Computed values

r²SCAN gives EuZn2Sb2 in P-3m1, No. 164 an E_form of -0.60 eV per atom. In experiments on BiCdO2I (alloy, I4/mmm), the band gap is 2.52 eV (nanostructure, optical absorption edge). HSE06 gives BiCdO2I in Cmcm, No. 63 a calculated minimum direct band gap of 2.71 eV, a ρ_calc of 7.46 g/cm3 and an energy above the lowest-energy combination of other phases of 55 meV/atom.